We ran DFT (r2SCAN) on hexagonal Ca5Rh9B2Bi2 (P-6m2) and found that its mean atomic volume is 18 Å3/atom.
When hexagonal Re2Os2Pt (P6_3/mmc) is calculated with DFT (r2SCAN), the mean atomic volume is 14 Å3/atom.
When monoclinic Be(BF4)2 (Cc) is calculated with DFT (r2SCAN), the mean atomic volume is 12 Å3/atom.
We ran DFT (r2SCAN) on L21 LuAu2In and found that its mean atomic volume is 20 Å3/atom. In the lab, LuAu2In (Fm-3m) shows a volume of 19.84 Å³/atom (diffraction).
We ran DFT (r2SCAN) on tetragonal Ba2(O2)F2 (I4/mmm) and found that its mean atomic volume is 18 Å3/atom.
When Ca3ZnSi5O14 (P321) is calculated with hybrid DFT (HSE06), the mean atomic volume is 12 Å3/atom.
We ran r2SCAN+D4 on PtS2 (Pbca) and found that its mean atomic volume is 20 Å3/atom. Measurements on PtS2 (P-3m1) find a volume of 18.26 Å³/atom (diffraction).
When hexagonal Zr2Fe3Si (P6_3/mmc) is calculated with DFT (r2SCAN), the mean atomic volume is 15 Å3/atom.
We ran DFT-PBE on hexagonal Dy3Co11B4 (P6/mmm) and found that its mean atomic volume is 12 Å3/atom. Measurements on it find a volume of 11.96 Å³/atom (diffraction).
When trigonal Mn2Ga2Se5 (P-3m1) is calculated with r2SCAN+rVV10, the mean atomic volume is 23 Å3/atom.
When orthorhombic HoCrWO6 (Pna2_1) is calculated with r2SCAN+U, the mean atomic volume is 11 Å3/atom.
We ran DFT (r2SCAN) on hexagonal NaSr2Ni3 (P6_3/mmc) and found that its mean atomic volume is 28 Å3/atom.